Calculated properties

PBE run on AlInPSb [#25] finished: volume = 28.2 Å³/atom
PBE run on Li2NbO6Sb [#146] finished: volume = 10.7 Å³/atom
PBEsol run on O8Si3Ti [#156], -1.2% uniaxial strain along [1-100] finished: volume = 18.7 Å³/atom
PET-OMAD-S (machine-learned potential) run on stannite-type Cu2S4SnZn finished: volume = 19.4 Å³/atom; vs experiment: Cu2S4SnZn (I-4): volume 20.02 Å³/atom (293 K, diffraction)
PET-OMAD-S (machine-learned potential) run on Y3In5N8 [Cmm2], -2.4% biaxial strain in the (001) plane finished: volume = 12.8 Å³/atom
r²SCAN run on GeO4Si [#82], +0.75% biaxial strain in the (001) plane finished: volume = 15.5 Å³/atom
PBE+D4 run on CdHgAsCl [P3m1], at 0.5 GPa finished: volume = 30.1 Å³/atom
PBE+D3(BJ) run on GaIn3SSe3 [#156] finished: volume = 27.4 Å³/atom